DFT results

Within r2SCAN, MoSiC2 (P-4m2, no. 115) is found to have an a-axis lattice constant of 3.131 Å and a c lattice constant of 4.795 Å. Within PBEsol, Ga2PAs (Cm) is found to have an a-axis lattice constant of 6.792 Å, a lattice constant b of 3.922 Å, a c lattice constant of 6.796 Å, a density ρ of 4.773 g/cc, a mean NN distance of 2.379 Å and a mean Ga–neighbor distance (4 nearest neighbors) of 2.402 Å. Ga2AlN2P (P3m1, no. 156) was studied in PBEsol, where its a-axis lattice constant equals 3.358 Å and its c lattice constant equals 16.79 Å. Li incorporated on the Sn sublattice in PbSnSSe (R3m, no. 160) (dopant: Li, 25%) was studied in PBE, where its a-axis lattice constant equals 4.204 Å, its c lattice constant equals 20.55 Å, its avg. dopant–NN distance (6 neighbors) equals 2.879 Å and its relative change in volume per atom equals -4.882 %. Within PBE+D3(BJ), Fe substituting for Ga in InGaSe2 (P-3m1) (under -1.2% of biaxial strain in the (0001) plane, 12.5% Fe) is found to have an a-axis lattice constant of 3.847 Å, a c lattice constant of 16.32 Å, an avg. dopant–NN distance (4 neighbors) of 2.434 Å and a relative change in volume per atom of -0.993 %. Within PBE, HfSiS (P4/nmm, no. 129) is found to have an a-axis lattice constant of 3.526 Å, a c lattice constant of 8.100 Å, a density ρ of 7.872 g/cc, a mean NN distance of 2.601 Å and a mean Hf–neighbor distance (9 nearest neighbors) of 2.738 Å. In experiments on HfSiS (P4/nmm), a = 3.52, c = 8 Å (tetragonal PbFCl type). Within PBE, spinel Co3O4 is found to have an a-axis lattice constant of 8.115 Å. Measurements on Co3O4 (Fd-3m) find a = 8.084 Å (spinel). Hf incorporated on the Ti sublattice in L21 TiNi2In (dopant: Hf, 12.5%) was studied in r2SCAN, where its a-axis lattice constant equals 6.092 Å, its avg. dopant–NN distance (8 neighbors) equals 2.679 Å and its relative change in volume per atom equals 1.002 %.